Relaxed structures from a DFT study of Rh on Y's site in YOF (R-3m)

They can include metastable forms and reference structures, such as a clean host or a free molecule. Learned potentials proposed many of the starting structures, and made any amorphous part.

A periodic cell (F22O22RhY21, charge -4), relaxed in r2SCAN with forces of up to 0.13 eV/Å left:
66
Lattice="7.5924 -6.5752 0 -7.5924 -2.1917 6.2998 -1.8981 -7.6711 -6.2998" pbc="T T T"
F 0.154 -8.943 -5.755
O -1.883 -7.881 -4.652
Y -1.875 -9.989 -4.61
Y 1.942 -9.91 -4.609
Y 3.919 -13.213 -4.515
Y -0.107 -6.617 -4.518
O 3.797 -10.972 -4.091
O 1.923 -7.721 -4.07
O 0.095 -11.023 -4.049
O -1.875 -10.104 -2.425
O 1.927 -9.913 -2.374
O 5.671 -9.713 -2.445
O 0.003 -13.2 -2.313
O -3.955 -6.59 -2.293
Rh -1.89 -6.614 -2.254
O 0.174 -6.589 -2.31
Y -3.753 -10.952 -1.788
Y 0.013 -10.953 -1.784
Y 3.928 -11.025 -1.774
Y 1.905 -7.743 -1.789
Y 5.683 -7.656 -1.771
Y -0.176 -4.456 -1.762
Y -5.685 -7.732 -1.738
F -5.601 -12.144 -0.764
F -1.907 -12.1 -0.724
F 1.827 -12.091 -0.684
F -3.971 -8.904 -0.652
F -7.605 -8.828 -0.707
F 3.724 -8.846 -0.74
F 1.992 -5.529 -0.698
F -0.032 -2.224 -0.736
F 0.186 -8.898 -0.644
F -1.911 -4.327 -0.245
F -1.874 -14.203 0.588
F -3.765 -11.016 0.648
F 5.507 -7.76 0.558
F -0.051 -11.011 0.664
F -5.737 -7.672 0.69
F 1.935 -7.672 0.683
F -1.916 -7.611 0.746
F 0.201 -4.468 0.705
F -4 -4.437 0.744
F 3.838 -4.45 0.654
Y -0.052 -8.761 1.64
Y -1.907 -12.1 1.691
Y -3.799 -8.773 1.65
Y 3.766 -8.828 1.692
Y -5.75 -5.507 1.734
Y -1.912 -5.516 1.684
Y 1.975 -5.526 1.72
O -1.915 -9.826 2.201
O -7.599 -6.562 2.245
O 1.809 -9.873 2.269
O 3.818 -6.656 2.291
O -3.826 -6.597 2.281
O 0.027 -6.591 2.26
O -1.953 -3.322 2.263
O -1.878 -5.524 3.942
O -3.787 -8.791 3.959
O -0.022 -8.775 3.971
O -5.697 -5.502 3.997
O -3.844 -2.266 3.957
Y -3.815 -6.602 4.536
Y 0.005 -6.594 4.524
Y -5.73 -3.329 4.536
F -1.887 -7.668 5.577

A periodic cell (F22O22RhY21, atomic moments summing to 2 μB), relaxed in r2SCAN with forces of up to 0.12 eV/Å left:
66
Lattice="7.5924 -6.5752 0 -7.5924 -2.1917 6.2998 -1.8981 -7.6711 -6.2998" pbc="T T T"
F -0.021 -8.778 -5.626
Y -1.914 -9.917 -4.655
Y 3.736 -13.12 -4.521
Y 1.89 -9.846 -4.541
O -0.021 -10.952 -3.964
O 3.79 -10.921 -4.028
O -1.891 -7.664 -4.031
O 1.879 -7.641 -4.007
O -3.987 -6.471 -2.363
O 0.014 -13.161 -2.272
O 1.911 -9.855 -2.263
O -1.91 -9.812 -2.283
O 5.692 -9.828 -2.315
O -0.045 -6.603 -2.285
Rh -1.214 -8.072 -2.246
Y 0.068 -11.024 -1.705
Y 3.825 -11.007 -1.722
Y -3.869 -10.946 -1.709
Y -5.644 -7.68 -1.743
Y 1.983 -7.683 -1.727
Y 5.675 -7.642 -1.741
Y -0.062 -4.351 -1.714
F -5.713 -12.033 -0.676
F -1.906 -12.008 -0.734
F -7.602 -8.78 -0.68
F 3.811 -8.732 -0.674
F 1.855 -5.508 -0.726
F -0.035 -2.192 -0.683
F 1.86 -12.02 -0.624
F -3.966 -8.865 -0.624
F -0.056 -8.761 -0.641
F -1.892 -5.282 -0.602
F -1.903 -14.248 0.673
F -3.801 -10.989 0.699
F -0.037 -10.959 0.699
F 1.859 -7.684 0.656
F -5.737 -7.626 0.688
F 5.725 -7.647 0.695
F -3.843 -4.356 0.723
F 0.058 -4.359 0.692
F 3.75 -4.368 0.7
F -1.924 -7.638 0.851
Y -7.552 -8.725 1.625
Y -1.922 -12.039 1.736
Y 3.776 -8.778 1.726
Y -3.778 -8.729 1.684
Y -0.056 -8.729 1.745
Y -1.93 -5.498 1.715
Y 1.89 -5.488 1.748
Y -5.727 -5.457 1.759
O 3.756 -6.612 2.249
O -1.921 -9.862 2.297
O 1.849 -9.844 2.292
O -7.614 -6.61 2.32
O -3.854 -6.545 2.314
O 0.003 -6.536 2.314
O -1.872 -3.269 2.302
O -3.799 -8.753 4
O -0.031 -8.74 4.022
O -5.742 -5.457 4.037
O -1.937 -5.465 4.016
O -3.831 -2.222 3.972
Y -5.723 -3.27 4.542
Y -3.828 -6.559 4.567
Y -0.033 -6.546 4.566
F -1.937 -7.643 5.616

A periodic cell (F44O44RhY43, atomic moments summing to 1.9 μB), relaxed in r2SCAN:
132
Lattice="-1.8981 -1.0959 12.5995 -11.3886 2.1917 -6.2998 3.7962 -10.9587 -6.2998" pbc="T T T"
O -7.591 -8.77 -10.231
O -5.775 -7.721 -8.563
O -7.59 -4.358 -8.635
Rh -7.591 -8.769 -8.236
Y -3.805 -8.792 -8.022
Y -5.723 -5.483 -8.021
F -1.902 -9.877 -6.996
F -3.824 -6.591 -7.033
F -9.466 -3.282 -6.994
F -7.589 -6.339 -6.921
F -7.591 -8.767 -5.937
F 0.004 -8.779 -5.62
F -3.741 -8.722 -5.597
F -9.554 -5.456 -5.597
F -5.626 -5.461 -5.594
F -1.909 -5.494 -5.632
F -7.598 -2.171 -5.606
F -9.524 1.123 -5.6
Y -5.695 -9.858 -4.631
Y -1.893 -9.863 -4.563
Y 1.886 -9.858 -4.568
Y -7.587 -6.577 -4.626
Y -3.789 -6.576 -4.572
Y 0.007 -6.581 -4.56
Y -9.487 -3.29 -4.559
Y -5.681 -3.289 -4.571
Y -7.587 -0.003 -4.573
O -5.72 -7.689 -4.054
O -1.876 -7.668 -3.998
O 1.899 -7.695 -4.003
O -7.587 -4.391 -4.032
O -3.776 -4.378 -3.999
O -9.507 -1.089 -3.993
O -5.679 -1.099 -4.023
O -5.687 -9.86 -2.312
O -1.897 -9.875 -2.295
O 1.985 -9.913 -2.262
O -7.586 -6.576 -2.307
O -3.8 -6.586 -2.312
O 0.019 -6.576 -2.282
O -9.473 -3.29 -2.288
O -5.688 -3.292 -2.297
O -1.882 -3.282 -2.294
O -7.56 -0.02 -2.336
O -3.78 -0.002 -2.301
O -11.382 0.089 -2.258
Y -9.475 -7.679 -1.764
Y -5.698 -7.678 -1.761
Y -1.879 -1.092 -1.754
Y -1.883 -7.679 -1.739
Y 1.934 -7.673 -1.722
Y -7.585 -4.395 -1.749
Y -3.786 -4.387 -1.741
Y 0.008 -4.388 -1.741
Y -9.469 -1.073 -1.719
Y -5.678 -1.1 -1.749
F -7.588 -8.769 -0.693
F -3.792 -8.763 -0.689
F 0.029 -8.788 -0.735
F -9.493 -5.506 -0.691
F -5.681 -5.481 -0.69
F -1.902 -5.484 -0.693
F -7.576 -2.18 -0.686
F -3.772 -2.191 -0.69
F 0.014 -2.191 -0.682
F -9.278 0.98 -0.629
F -0.04 -10.911 0.705
F -9.484 -7.723 0.696
F -5.702 -7.677 0.675
F -1.874 -7.68 0.678
F -7.6 -4.402 0.674
F -3.783 -4.377 0.696
F 0.005 -4.386 0.681
F -9.508 -1.151 0.696
F -5.666 -1.094 0.69
F -1.854 -1.077 0.698
Y -7.573 -8.76 1.734
Y -3.795 -8.769 1.736
Y 0.002 -8.767 1.728
Y -9.485 -5.481 1.725
Y -5.695 -5.484 1.732
Y -1.897 -5.481 1.742
Y -11.385 -2.19 1.723
Y -7.594 -2.192 1.722
Y -3.796 -2.195 1.726
Y 0.006 -2.214 1.735
O 1.935 -9.881 2.248
O -11.384 0.039 2.248
O -1.911 -9.858 2.295
O -5.706 -9.85 2.303
O -7.587 -6.598 2.304
O -3.796 -6.581 2.283
O -0.008 -6.563 2.304
O -9.486 -3.292 2.285
O -5.704 -3.296 2.272
O -1.872 -3.283 2.304
O -7.598 0.006 2.263
O -3.772 0.01 2.307
O -3.796 -8.772 4.012
O 0.016 -8.778 3.985
O -5.701 -5.479 4.007
O -1.909 -5.479 4.011
O -11.389 -2.174 3.985
O -7.594 -2.183 4
O -3.824 -2.211 3.963
Y -11.384 0.017 4.536
Y -7.596 0.008 4.548
Y -1.897 -9.863 4.556
Y -3.802 -6.58 4.561
Y 0.002 -6.571 4.559
Y -9.49 -3.278 4.55
Y -5.703 -3.294 4.553
Y -1.911 -3.267 4.578
Y -3.78 -0.029 4.578
F 0.007 -10.958 5.614
F -1.88 -7.68 5.609
F -7.618 -4.388 5.606
F -3.795 -4.371 5.612
F 0.005 -4.365 5.565
F -9.508 -1.081 5.61
F -5.681 -1.103 5.611
F -2.103 -1.217 5.673
F 0.011 -6.568 6.981
F -5.699 -3.299 6.973
F -1.872 -3.349 7
F -7.602 0.003 6.98
Y -3.787 -4.384 8.029
Y -5.689 -1.093 8.024
Y -1.89 -1.093 7.968
O -1.898 -5.499 8.591
O -3.783 -2.188 8.564
O -1.893 -1.096 10.289

A periodic cell (F44O44RhY43, charge +2), relaxed in r2SCAN:
132
Lattice="-1.8981 -1.0959 12.5995 -11.3886 2.1917 -6.2998 3.7962 -10.9587 -6.2998" pbc="T T T"
O -7.583 -8.778 -10.289
O -7.588 -4.332 -8.645
O -5.994 -7.862 -8.517
Rh -7.586 -8.776 -8.319
Y -3.718 -8.86 -7.985
Y -5.729 -5.406 -7.991
F -3.924 -6.671 -7.156
F -1.885 -9.898 -6.995
F -9.457 -3.269 -7
F -7.585 -6.295 -6.928
F -7.578 -8.779 -6.098
F -1.954 -5.543 -5.676
F 0.016 -8.799 -5.634
F -3.703 -8.721 -5.6
F -5.596 -5.459 -5.609
F -9.563 -5.438 -5.604
F -7.633 -2.149 -5.577
F -9.503 1.105 -5.619
Y 1.886 -9.853 -4.672
Y -5.673 -9.869 -4.641
Y -7.57 -6.571 -4.637
Y -3.783 -6.588 -4.567
Y 0.007 -6.594 -4.563
Y -5.672 -3.296 -4.562
Y -7.579 -0.014 -4.565
Y -1.877 -9.87 -4.545
Y -9.479 -3.29 -4.537
O -5.716 -7.701 -4.079
O -1.853 -7.682 -3.992
O 1.903 -7.748 -3.963
O -7.58 -4.399 -4.038
O -3.768 -4.392 -3.994
O -5.667 -1.109 -4.022
O -9.561 -1.063 -3.93
O -5.685 -9.861 -2.326
O -1.902 -9.895 -2.283
O -7.562 -6.586 -2.317
O -3.785 -6.604 -2.325
O 0.031 -6.567 -2.276
O -9.438 -3.298 -2.268
O -5.674 -3.308 -2.294
O -1.875 -3.287 -2.307
O -7.518 -0.055 -2.336
O -3.762 -0.008 -2.307
O 2.216 -10.038 -2.218
O -11.375 0.346 -2.211
Y -9.455 -7.676 -1.797
Y -5.676 -7.683 -1.778
Y 0.001 -4.385 -1.764
Y -1.872 -1.102 -1.786
Y -1.875 -7.685 -1.739
Y 1.943 -7.585 -1.691
Y -7.56 -4.422 -1.744
Y -3.77 -4.4 -1.738
Y -9.375 -1.123 -1.68
Y -5.631 -1.129 -1.745
F 0.137 -8.849 -0.842
F -7.582 -8.78 -0.704
F -3.783 -8.765 -0.68
F -9.485 -5.518 -0.695
F -5.648 -5.49 -0.675
F -1.898 -5.491 -0.69
F -7.54 -2.192 -0.661
F -3.758 -2.206 -0.688
F 0.019 -2.187 -0.689
F -9.217 0.944 -0.631
F -0.042 -10.906 0.696
F -9.469 -7.716 0.675
F -5.704 -7.691 0.665
F -1.818 -7.702 0.656
F -7.592 -4.452 0.698
F -3.741 -4.365 0.735
F 0.015 -4.384 0.667
F -9.501 -1.178 0.686
F -5.612 -1.084 0.725
F -1.864 -1.089 0.679
Y -7.55 -8.762 1.629
Y 0.012 -2.234 1.633
Y -3.789 -8.783 1.735
Y 0.018 -8.772 1.722
Y -9.475 -5.485 1.723
Y -5.679 -5.496 1.738
Y -11.385 -2.197 1.712
Y -7.583 -2.2 1.733
Y -3.787 -2.203 1.734
Y -1.881 -5.49 1.751
O 1.963 -9.885 2.217
O -11.374 0.045 2.216
O -1.903 -9.861 2.283
O -3.784 -6.604 2.274
O 0.004 -6.555 2.317
O -9.482 -3.296 2.277
O -5.7 -3.312 2.265
O -7.585 0 2.257
O -5.753 -9.829 2.363
O -7.578 -6.669 2.354
O -1.807 -3.262 2.364
O -3.704 0.041 2.367
O -3.775 -8.802 4.02
O 0.036 -8.781 3.964
O -5.703 -5.48 4.017
O -1.926 -5.499 4.023
O -11.4 -2.167 3.954
O -7.593 -2.182 4.001
O -3.849 -2.235 3.962
Y -1.869 -9.869 4.538
Y -9.499 -3.248 4.541
Y -11.379 0.017 4.499
Y -7.613 0.009 4.549
Y -3.805 -6.613 4.554
Y 0.015 -6.583 4.559
Y -5.723 -3.304 4.553
Y -1.985 -3.319 4.613
Y -3.844 -0.082 4.613
F 0.01 -4.267 5.451
F 0.029 -10.961 5.605
F -1.86 -7.695 5.612
F -7.644 -4.383 5.606
F -3.795 -4.388 5.604
F -9.513 -1.085 5.599
F -5.691 -1.106 5.617
F -2.136 -1.248 5.659
F 0.027 -6.559 6.969
F -1.865 -3.373 6.986
F -5.701 -3.318 6.96
F -7.636 0.004 7.002
Y -3.794 -4.4 8.02
Y -5.686 -1.104 8.023
Y -1.888 -1.101 7.952
O -3.775 -2.201 8.538
O -1.907 -5.523 8.565
O -1.887 -1.098 10.267

A periodic cell (F44O44RhY43, charge -2), relaxed in r2SCAN with forces of up to 0.10 eV/Å left:
132
Lattice="-1.8981 -1.0959 12.5995 -11.3886 2.1917 -6.2998 3.7962 -10.9587 -6.2998" pbc="T T T"
O -7.591 -8.771 -10.387
Rh -6.699 -9.285 -8.634
O -5.582 -7.565 -8.607
O -7.579 -4.355 -8.612
Y -3.8 -8.788 -8.054
Y -5.724 -5.484 -8.014
F -1.879 -9.873 -6.971
F -9.47 -3.293 -6.964
F -3.759 -6.572 -6.949
F -7.581 -6.381 -6.9
F -3.777 -8.768 -5.599
F 0.005 -8.771 -5.592
F -9.531 -5.482 -5.568
F -5.631 -5.47 -5.574
F -1.873 -5.476 -5.587
F -7.559 -2.209 -5.616
F -9.451 1.066 -5.643
F -7.587 -8.77 -5.43
Y -5.716 -9.849 -4.558
Y -7.585 -6.616 -4.595
Y -3.771 -6.58 -4.552
Y -9.48 -3.315 -4.562
Y -5.677 -3.301 -4.557
Y -1.89 -9.878 -4.549
Y 1.895 -9.869 -4.492
Y 0.023 -6.589 -4.538
Y -7.589 -0.003 -4.549
O -5.652 -7.66 -3.981
O -1.882 -7.68 -3.988
O 1.925 -7.639 -4.025
O -7.576 -4.399 -4.011
O -3.767 -4.386 -3.982
O -9.447 -1.155 -4.038
O -5.671 -1.111 -4.005
O -5.684 -9.868 -2.28
O -1.895 -9.873 -2.278
O 1.694 -9.756 -2.344
O -7.586 -6.59 -2.286
O -3.772 -6.58 -2.268
O 0.012 -6.586 -2.267
O -9.482 -3.305 -2.291
O -5.682 -3.306 -2.287
O -1.876 -3.294 -2.272
O -11.43 -0.151 -2.313
O -7.53 -0.034 -2.285
O -3.78 -0.009 -2.28
Y -9.475 -1.084 -1.761
Y -9.486 -7.68 -1.719
Y -5.686 -7.674 -1.726
Y -1.871 -7.69 -1.716
Y 1.933 -7.726 -1.718
Y -7.588 -4.398 -1.742
Y -3.778 -4.392 -1.721
Y 0.02 -4.404 -1.712
Y -5.671 -1.115 -1.73
Y -1.876 -1.095 -1.721
F -7.576 -8.775 -0.679
F -3.787 -8.775 -0.675
F -9.485 -5.48 -0.689
F -5.69 -5.488 -0.687
F -1.888 -5.484 -0.667
F -7.588 -2.209 -0.694
F -3.785 -2.209 -0.687
F 0.016 -2.205 -0.682
F -0.042 -8.753 -0.613
F -9.444 1.068 -0.609
F -0.031 -10.936 0.735
F -9.478 -7.671 0.684
F -5.679 -7.669 0.687
F -1.915 -7.661 0.714
F -7.589 -4.382 0.67
F -3.805 -4.405 0.683
F 0.005 -4.402 0.695
F -9.482 -1.105 0.692
F -5.71 -1.114 0.672
F -1.893 -1.114 0.68
Y -3.779 -8.766 1.747
Y -9.479 -5.483 1.731
Y -5.703 -5.491 1.748
Y -11.377 -2.204 1.741
Y -7.592 -2.192 1.728
Y -3.799 -2.206 1.73
Y -7.568 -8.79 1.75
Y -0.009 -8.766 1.76
Y -1.903 -5.476 1.761
Y 0.029 -2.208 1.751
O -5.626 -9.872 2.263
O -1.902 -9.868 2.322
O 1.872 -9.852 2.319
O -7.59 -6.561 2.277
O -3.801 -6.574 2.312
O -0.013 -6.572 2.318
O -9.479 -3.28 2.289
O -5.71 -3.305 2.283
O -1.918 -3.303 2.277
O -11.378 -0.038 2.315
O -7.592 -0.004 2.298
O -3.825 -0.046 2.267
O -3.783 -8.769 4.025
O -0.006 -8.762 4.038
O -5.692 -5.481 4.022
O -1.908 -5.483 4.033
O -11.374 -2.208 4.027
O -7.584 -2.198 4.006
O -3.823 -2.224 3.983
Y -1.893 -9.87 4.592
Y -3.803 -6.58 4.584
Y -0.003 -6.562 4.582
Y -9.478 -3.297 4.571
Y -5.693 -3.295 4.565
Y -1.916 -3.26 4.583
Y -11.378 -0.009 4.574
Y -7.574 -0.011 4.572
Y -3.747 -0.011 4.58
F 0.006 -10.965 5.617
F -1.898 -7.676 5.638
F -7.582 -4.383 5.629
F -3.804 -4.389 5.64
F 0.014 -4.406 5.638
F -9.462 -1.108 5.615
F -5.688 -1.122 5.629
F -2.069 -1.203 5.698
F 0.004 -6.573 6.988
F -5.679 -3.302 7
F -1.88 -3.344 7.026
F -7.559 -0.014 6.983
Y -5.678 -1.103 8.044
Y -1.865 -1.081 8.006
Y -3.775 -4.386 8.056
O -1.883 -5.498 8.622
O -3.779 -2.199 8.601
O -1.881 -1.103 10.317

A periodic cell (F44O44RhY43, charge -4), relaxed in r2SCAN:
132
Lattice="-1.8981 -1.0959 12.5995 -11.3886 2.1917 -6.2998 3.7962 -10.9587 -6.2998" pbc="T T T"
O -7.597 -8.897 -10.896
O -7.593 -4.206 -8.737
O -5.533 -7.626 -8.584
Rh -7.597 -7.654 -8.5
Y -3.825 -8.783 -8.024
Y -5.861 -5.504 -8.028
F -1.9 -9.89 -6.982
F -9.481 -3.255 -6.971
F -3.719 -6.581 -6.935
F -7.594 -5.267 -6.491
F -9.344 0.996 -5.712
F -0.016 -8.776 -5.623
F -3.748 -8.737 -5.569
F -1.878 -5.465 -5.572
F -7.555 -2.2 -5.624
F -7.604 -8.74 -5.457
F -5.503 -5.488 -5.523
Y -1.87 -9.875 -4.558
Y -5.72 -9.838 -4.625
Y -7.608 -6.577 -4.617
Y -9.494 -3.303 -4.57
Y -5.7 -3.323 -4.587
Y -7.586 -0.003 -4.587
Y 1.998 -9.864 -4.488
Y -3.763 -6.584 -4.545
Y 0.019 -6.588 -4.529
O -9.442 -1.124 -4.059
O -5.677 -7.656 -3.996
O -1.868 -7.691 -3.978
O 1.87 -7.617 -4.048
O -7.607 -4.373 -3.971
O -3.761 -4.367 -3.968
O -5.67 -1.122 -4.028
O -11.404 -0.206 -2.393
O -5.696 -9.856 -2.305
O -1.913 -9.879 -2.294
O 1.725 -9.831 -2.272
O -7.606 -6.581 -2.313
O -3.781 -6.588 -2.269
O -0.006 -6.571 -2.264
O -9.518 -3.274 -2.299
O -5.714 -3.311 -2.314
O -1.886 -3.289 -2.267
O -7.566 -0.022 -2.338
O -3.798 -0.013 -2.284
Y -5.708 -1.116 -1.765
Y -9.535 -1.041 -1.764
Y -9.505 -7.674 -1.741
Y -5.705 -7.673 -1.74
Y -1.859 -7.688 -1.716
Y 2.064 -7.699 -1.719
Y -7.622 -4.38 -1.747
Y -3.799 -4.389 -1.734
Y 0.019 -4.406 -1.725
Y -1.884 -1.093 -1.717
F -9.511 -5.435 -0.751
F -7.598 -8.76 -0.704
F -3.801 -8.786 -0.687
F -5.718 -5.486 -0.711
F -1.907 -5.484 -0.669
F -7.591 -2.186 -0.71
F -3.873 -2.246 -0.741
F 0.002 -2.204 -0.712
F -0.097 -8.786 -0.633
F -9.325 1.014 -0.625
F -9.501 -7.557 0.601
F -7.609 -4.358 0.639
F -2.059 -1.194 0.593
F -0.061 -10.936 0.737
F -5.682 -7.671 0.668
F -1.947 -7.667 0.716
F -3.83 -4.419 0.661
F -0.017 -4.415 0.68
F -9.509 -1.106 0.672
F -5.708 -1.104 0.659
F 1.696 -7.683 0.779
Y -9.499 -5.491 1.712
Y -5.722 -5.498 1.746
Y -11.386 -2.183 1.73
Y -7.607 -2.183 1.702
Y -3.823 -2.198 1.718
Y -0.007 -2.241 1.724
Y -7.707 -8.76 1.801
Y -3.843 -8.783 1.755
Y -0.049 -8.761 1.756
Y -1.941 -5.478 1.763
O -7.579 -6.515 2.234
O -9.492 -3.219 2.237
O -5.692 -9.888 2.28
O -1.941 -9.879 2.316
O 1.854 -9.851 2.301
O -3.818 -6.592 2.312
O -0.058 -6.55 2.329
O -5.727 -3.303 2.26
O -1.969 -3.315 2.253
O -11.388 -0.01 2.286
O -7.597 0.006 2.268
O -3.819 -0.034 2.285
O -3.796 -8.772 4.021
O -0.035 -8.76 4.027
O -5.692 -5.475 4.007
O -1.938 -5.471 4.034
O -11.384 -2.178 4.017
O -7.568 -2.183 3.97
O -3.837 -2.224 3.972
Y -9.477 -3.258 4.539
Y -5.702 -3.314 4.544
Y -7.593 0.001 4.534
Y -1.915 -9.868 4.587
Y -3.842 -6.576 4.585
Y -0.03 -6.545 4.571
Y -1.882 -3.24 4.555
Y -11.388 0.016 4.571
Y -3.784 -0.028 4.574
F 0 -10.967 5.595
F -1.918 -7.672 5.63
F -7.581 -4.353 5.613
F -3.819 -4.385 5.646
F -9.405 -1.11 5.562
F -5.709 -1.123 5.629
F -0.014 -4.407 5.651
F -2.089 -1.208 5.702
F -0.016 -6.561 6.974
F -5.685 -3.304 6.995
F -1.895 -3.338 7.021
F -7.574 -0.005 6.977
Y -5.691 -1.106 8.041
Y -1.876 -1.072 7.988
Y -3.78 -4.381 8.055
O -1.886 -5.483 8.62
O -3.793 -2.193 8.592
O -1.894 -1.097 10.296

A periodic cell (F44O44RhY43, charge -3, atomic moments summing to 1 μB), relaxed in r2SCAN:
132
Lattice="-1.8981 -1.0959 12.5995 -11.3886 2.1917 -6.2998 3.7962 -10.9587 -6.2998" pbc="T T T"
O -7.523 -8.74 -10.709
O -5.493 -7.569 -8.673
O -7.581 -4.36 -8.62
Y -3.842 -8.771 -8.036
Y -5.713 -5.539 -8.039
F -1.885 -9.885 -6.978
F -9.463 -3.283 -6.967
F -3.749 -6.549 -6.92
F -7.579 -6.389 -6.902
F -9.376 1.033 -5.679
F -0.008 -8.76 -5.611
F -3.752 -8.727 -5.583
F -9.538 -5.474 -5.574
F -5.631 -5.47 -5.575
F -1.865 -5.471 -5.58
F -7.557 -2.207 -5.63
F -7.606 -8.783 -5.449
Y -5.715 -9.856 -4.618
Y -1.901 -9.866 -4.565
Y -7.596 -6.613 -4.616
Y -3.772 -6.579 -4.551
Y -9.488 -3.282 -4.562
Y -5.678 -3.308 -4.574
Y -7.573 -0.017 -4.587
Y 1.91 -9.922 -4.533
Y 0.029 -6.595 -4.535
O -5.667 -7.663 -4.003
O -1.874 -7.67 -3.981
O 1.917 -7.653 -4.02
O -7.585 -4.394 -4.03
O -3.768 -4.383 -3.991
O -9.441 -1.11 -4.043
O -5.654 -1.118 -4.027
O -5.682 -9.866 -2.3
O -1.902 -9.873 -2.291
O 1.743 -9.733 -2.303
O -7.591 -6.588 -2.302
O -3.78 -6.583 -2.272
O 0.014 -6.584 -2.261
O -9.483 -3.288 -2.307
O -5.695 -3.307 -2.308
O -1.882 -3.295 -2.275
O -11.335 -0.208 -2.323
O -7.543 -0.022 -2.334
O -3.784 -0.005 -2.287
Y -7.601 -4.395 -1.766
Y -5.687 -1.104 -1.752
Y -9.497 -7.665 -1.716
Y -5.69 -7.682 -1.749
Y -1.869 -7.698 -1.719
Y 1.941 -7.683 -1.714
Y -3.788 -4.393 -1.733
Y 0.017 -4.401 -1.712
Y -9.464 -1.071 -1.742
Y -1.883 -1.099 -1.725
F -7.569 -8.766 -0.707
F -3.794 -8.779 -0.683
F -5.706 -5.489 -0.708
F -1.893 -5.49 -0.677
F -9.497 -5.436 -0.729
F -7.578 -2.202 -0.706
F -3.826 -2.226 -0.723
F 0.01 -2.203 -0.694
F -0.045 -8.742 -0.631
F -9.306 0.994 -0.613
F -9.476 -7.565 0.624
F -7.601 -4.375 0.639
F -1.977 -1.15 0.613
F -0.072 -10.896 0.746
F -5.676 -7.665 0.673
F -1.927 -7.675 0.71
F -3.823 -4.416 0.656
F 0.008 -4.406 0.682
F -9.499 -1.148 0.704
F -5.715 -1.122 0.656
Y -9.491 -5.484 1.721
Y -5.708 -5.487 1.736
Y -1.911 -5.489 1.75
Y -11.384 -2.207 1.742
Y -7.593 -2.198 1.715
Y -3.781 -2.193 1.74
Y -7.564 -8.76 1.755
Y -3.802 -8.778 1.758
Y -0.012 -8.767 1.752
Y -0.024 -2.168 1.754
O -1.938 -3.352 2.239
O -3.87 -0.02 2.242
O -5.645 -9.906 2.256
O -1.921 -9.862 2.327
O 1.871 -9.852 2.318
O -3.812 -6.583 2.302
O -0.012 -6.568 2.305
O -7.599 -6.53 2.256
O -9.48 -3.289 2.286
O -5.721 -3.315 2.257
O -11.376 -0.035 2.316
O -7.594 -0.008 2.271
Rh -0.839 -0.493 3.922
O -3.798 -8.763 4.031
O -0.019 -8.759 4.032
O -5.693 -5.491 4.011
O -1.913 -5.489 4.016
O -3.878 -2.257 3.964
O -11.373 -2.207 4.03
O -7.576 -2.201 3.985
Y -1.904 -3.224 4.538
Y -3.739 -0.063 4.538
Y -7.576 -0.008 4.542
Y -1.911 -9.859 4.586
Y -3.805 -6.574 4.577
Y -0.01 -6.549 4.567
Y -9.47 -3.303 4.551
Y -5.704 -3.316 4.552
Y -11.368 -0.006 4.583
F -0.004 -10.962 5.609
F -1.902 -7.668 5.635
F -7.587 -4.387 5.621
F -3.8 -4.392 5.637
F 0.01 -4.433 5.647
F -9.423 -1.124 5.575
F -5.689 -1.128 5.618
F -2.22 -1.293 5.856
F -0.004 -6.583 6.991
F -5.674 -3.31 6.988
F -7.549 -0.012 6.965
F -1.866 -3.392 7.053
Y -3.764 -4.387 8.046
Y -5.67 -1.094 8.031
Y -1.863 -1.086 8.056
O -1.883 -5.51 8.634
O -3.786 -2.198 8.601
O -1.884 -1.098 10.335
